Simulation summary

formula  space group  observed  method  result
LiMgVO4  Cmcm  band gap = 3.43 eV (powder, UV-Vis diffuse reflectance)  r²SCAN+U  calculated least direct gap 3.98 eV
UON  P4/nmm  -  r2SCAN  volume 13 Å³ per atom
Cs2Hg3Te4  Ibam  -  PBE  formation energy -0.5 eV per atom
FrCuF3  Pbcn  -  r2SCAN  density 5.95 g/cm³; energy above competing phases 5 meV/atom